formula; space group; case; theory; remark; result; observed
indium aluminum nitride InAl2N3; Cmc2_1, orthorhombic; -; HSE06+D3; -; formation energy -1.1 eV/atom; -
scandium antimonide Sc3Sb2; P4/nmm, tetragonal; wavelength: 633, thickness: 10; r2SCAN+rVV10; -; "colour coordinate b* -6; CIELAB chroma 6; planar-surface αs 55 %; daylight transmittance at a film thickness of 10 nm 38 %; width of the photon-energy interval showing hyperbolic behaviour 0.04 eV; difference in reflectivity between polarization directions at a wavelength of 633 nm 6 points"; -
cubic GeTe(100) slab; Fm-3m, cubic; -; r2SCAN+rVV10; -; ionization energy 4.4 eV; -
epsilon1-Cu3Ge; -; -; r2SCAN+rVV10; -; "shear elastic modulus 55 GPa; E 148 GPa"; -
magnesium beryllium telluride MgBe4Te5; I-4m2, tetragonal; -; r2SCAN+rVV10; -; cell volume per atom 24 Å³ per atom; -
ReSi23O48; P1, triclinic; -; r2SCAN; -; computed band gap 1.1 eV; -
mercury cadmium tin oxide Hg8Cd7SnO16; C2/m, monoclinic; -; HSE06; -; cell volume per atom 16 Å³ per atom; -
Ag8Cu8Hg8Ge7VS32; I-4, tetragonal; -; r2SCAN; -; "mass per unit volume 5.53 g/cc; signed distance to the hull of all other phases (positive above) 18 meV/atom; atomization energy per atom 3.23 eV/atom"; -
Ag40Au15Al; P1; -; r2SCAN; -; formation energy -0.1 eV/atom; -
Ta5N6; P63/mcm; compare: mixture; BEEF-vdW against the same mixture relaxed again; -; BEEF-vdW energy relative to the mixture of competing phases 11 meV/atom; -
defect chalcopyrite HgGa2S4; -; -; DD-RSH-CAM with spin-orbit coupling; -; computed energy by which the lowest direct gap exceeds the band gap with the DD-RSH-CAM functional 0.00 eV; -
Ag8Al7HfTe16; I-4; -; PBEsol; -; "mass per unit volume 5.61 g/cc; signed distance to the hull of all other phases (positive above) 69 meV/atom; density of states at the Fermi energy 0.08 per eV per atom"; -
ordered Mg0.2Zn0.8Te; P3m1, trigonal; -; r2SCAN+rVV10; -; computed minimum vertical gap between the valence and conduction bands 1.83 eV; -
Cu6Zn3Sn3Se4S8(10-2) slab; Cm, monoclinic; -; r2SCAN; may be polar; specific surface energy 0.5 J/m²; -
TbRuCu; Imma; -; r2SCAN; -; formation energy -0.3 eV/atom; -
GdMg2Cu; Cmcm; (010) surface; r2SCAN; -; WF 2.9 eV; -
D03 Ta3W; Fm-3m; -; r2SCAN; -; bulk modulus 230 GPa; -
Li5SbO5; C2/m, monoclinic; -; r2SCAN+rVV10; -; "shear elastic modulus 73 GPa; E 178 GPa"; -
Pt-In compound Pt3In7; Im-3m, cubic; -; PBEsol; -; "shear elastic modulus 49 GPa; E 127 GPa"; -
Fe3Pd; Fm-3m; -; r2SCAN; -; formation energy 0.0 eV/atom; -
Zn3O(SO4)2; P21/m; (001) surface; r2SCAN; -; specific surface energy 0.6 J/m²; -
ordered Sc0.25Al0.75N(10-1) slab; Cm, monoclinic; -; HSE06, as a correction to r2SCAN+rVV10; from the mean of two faces 1.8 eV apart; "HSE06 E_vac − E_VBM at the most stable surface 6.00 eV; depth of the HSE06 conduction band minimum below the vacuum level 0.95 eV"; -
thulium platinum silicide TmPt3Si2; Imma, orthorhombic; (121) facet; r2SCAN; -; specific surface energy 0.9 J/m²; -
Ti3Cu3O; Fd-3m; -; r2SCAN; -; cell volume per atom 12 Å³ per atom; volume 12.68 Å³/atom (diffraction)
magnesium iridium antimonide MgIrSb; F-43m, cubic; -; r2SCAN; -; formation energy -0.5 eV/atom; -
Na2CN2; C2/m; -; HSE06; -; computed band gap 4.6 eV; -
La16CoO16Se3S8; Cm, monoclinic; -; r2SCAN; -; formation energy -3.1 eV/atom; -
scandium gallium iridium fluoride Sc8Ga7IrF48; R-3, rhombohedral; ISPIN = 1; r2SCAN+U; -; formation energy -3.5 eV/atom; -
Mg2TeBr2; R-3m, rhombohedral; -; HSE06+D3; -; magnetization M 0.0 Bohr magnetons per atom; -
strontium magnesium phosphide Sr2Mg2P3; C2/m, monoclinic; -; HSE06; -; computed band gap 1.1 eV; -
ErFeIr; Imma; (001) surface; r2SCAN; -; specific surface energy 2.0 J/m²; -
scheelite-type GdVO4; -; -; HSE06; -; computed band gap 4.5 eV; -